Calculated properties

Within LDA, Re2SSe3 [P3m1] is found to have a volume of 18 Å³/atom.
A freestanding sheet of MoSTe (both in-plane lattice constants changed by -2%) was studied in Stillinger-Weber (force field), where its lowest optical phonon at the zone centre (negative if imaginary) equals 157.8 cm⁻¹.
GaInS₆Sc₂ [Cm, monoclinic] ((001) biaxial strain, ε = +2%) was studied in PBEsol, where its lattice constant a equals 13.34 Å, its lattice constant b equals 3.820 Å, its lattice constant c equals 8.952 Å, its density equals 3.591 g/cm³, its mean distance to the nearest neighbour equals 2.399 Å and its shortest distance from In to its first shell of neighbours equals 2.440 Å.
Ga₂LaO₆Y [P3m1, trigonal] was studied in WC (remark: doubtful: it includes the strain energy of another functional's geometry), where its formation energy equals -2.5 eV/atom.
Within PBEsol, S₆SnSr₂Ti [P3̄m1, trigonal] is found to have a formation energy of -1.3 eV/atom.
Within r²SCAN, FeLa₅O₁₆Os₃ [P1̄, triclinic] is found to have a largest spin moment on one atom of 3.770 μB.
EuGe2-type barium disilicide (at 1 GPa) was studied in PBEsol, where its lattice constant a equals 4.031 Å, its lattice constant c equals 5.161 Å, its density equals 4.426 g/cm³, its mean distance to the nearest neighbour equals 2.687 Å, its shortest distance from Ba to its first shell of neighbours equals 3.266 Å and its longest distance from Ba to its first shell of neighbours equals 3.266 Å. When BaSi2 (P-3m1) at ambient pressure is measured, a = 4.065, c = 5.347 Å (polycrystal, powder XRD). When BaSi2 (high-pressure form, EuGe2 type, P-3m1) is measured, the density is 4.26 g/cm³.
Within PBE+U, Cu4NiF7 [F-43m] is found to have a volume of 15 Å³/atom.
rutile germanium dioxide ([110]–[001] shear strain: +4.5%) was studied in PET-OMat-S+D3(BJ) (machine-learned potential), where its energy relative to the unstrained cell equals 8.471 meV/atom and its shear stress equals 6.231 GPa.
Within HSE06@PBE, InBN2 [P-4m2] (+1.5% uniaxial strain along [110], other dimensions held) is found to have a calculated band gap of 1.7 eV.
Hg₂IP [R3m, rhombohedral] was studied in PBE+D3(BJ), where its lattice constant a equals 4.375 Å, its lattice constant c equals 23.00 Å, its density equals 7.305 g/cm³ and its mean distance to the nearest neighbour equals 2.614 Å.
CuMgNaTe₂ [P4̄m2, tetragonal] was studied in PBEsol (remark: doubtful), where its static dielectric constant equals 14.
GeSi₁₁ [Cm, monoclinic] ((001) biaxial strain, ε = -1.6%) was studied in r²SCAN, where its longest distance from Si to its first shell of neighbours equals 2.385 Å and its strain normal to the (001) plane equals 0.985 %.
A freestanding sheet of arsenic trisulfide was studied in PBE0@PBE, where its electron affinity equals 4.0 eV.
Cr₃Fe₃Ir₂ [P6̄m2, hexagonal] was studied in LDA, where its density of states within about 0.2 eV of the Fermi level equals 1.000 states/eV per atom.
Within GW (G₀W₀@PBE), Cs2PdC2 [P-3m1] is found to have a calculated smallest direct gap of 2.458 eV.
Within PBEsol, tetragonal pentamolybdenum trisilicide [I4/mcm, tetragonal] ((110) biaxial strain, ε = +4.5%) is found to have a lattice constant a of 9.690 Å, a lattice constant c of 5.089 Å, a density of 7.861 g/cm³, a mean distance to the nearest neighbour of 2.533 Å, a shortest distance from Mo to its first shell of neighbours of 2.497 Å and a longest distance from Mo to its first shell of neighbours of 3.346 Å. In experiments on unstrained Mo5Si3 (W5Si3 type, I4/mcm), a = 9.642, c = 4.905 Å. In experiments on unstrained Mo5Si3 (tetragonal, I4/mcm), the density is 8.24 g/cm³.
Within PBE, SrSnZr2O6 [P4/mmm] is found to have an elastic constant C33 of 303.7 GPa, an elastic constant C44 of 61.25 GPa, a Poisson's ratio (Hill average) of 0.283, a longitudinal speed of sound in a polycrystal of 6.850 km/s, a transverse speed of sound in a polycrystal of 3.769 km/s and an elastic Debye temperature of 512.4 K.
B11 AgTi (at 1.5 GPa) was studied in LDA (remark: doubtful), where its density of states within about 0.2 eV of the Fermi level equals 0.514 states/eV per atom and its mean Fermi velocity equals 3.487 10⁵ m/s.
Within PBEsol, B₂CoFe [P2₁/m, monoclinic] (ε_biax = +2.4% in the (010) plane, all other strains zero) is found to have a mean distance to the nearest neighbour of 1.992 Å, a shortest distance from Fe to its first shell of neighbours of 2.123 Å and a longest distance from Fe to its first shell of neighbours of 2.148 Å.
BaMg2Bi2 [P-3m1] was studied in LDA, where its bulk modulus equals 40 GPa.
CrFe3O6 [R3] was studied in PBEsol (remark: doubtful: the gap is so narrow that the bands may be inverted), where its electron effective mass equals 2.73 m_e.
Within revTPSS, beta-B₄LaO₁₂Sc₃ is found to have a hole mass (harmonic mean over directions) of 1.595 m_e.
tetragonal SrC2 [I4/mmm] was studied in PBE, where its density equals 3.213 g/cm³, its mean distance to the nearest neighbour equals 1.765 Å, its lattice constant a equals 4.118 Å, its lattice constant c equals 6.806 Å and its mean distance from the Sr site to its 10 nearest neighbours equals 2.938 Å. Measurements on it find a density of 3.19 g/cm³ (pycnometry) and a = 4.1, c = 6.68 Å (C11, CaC2 type).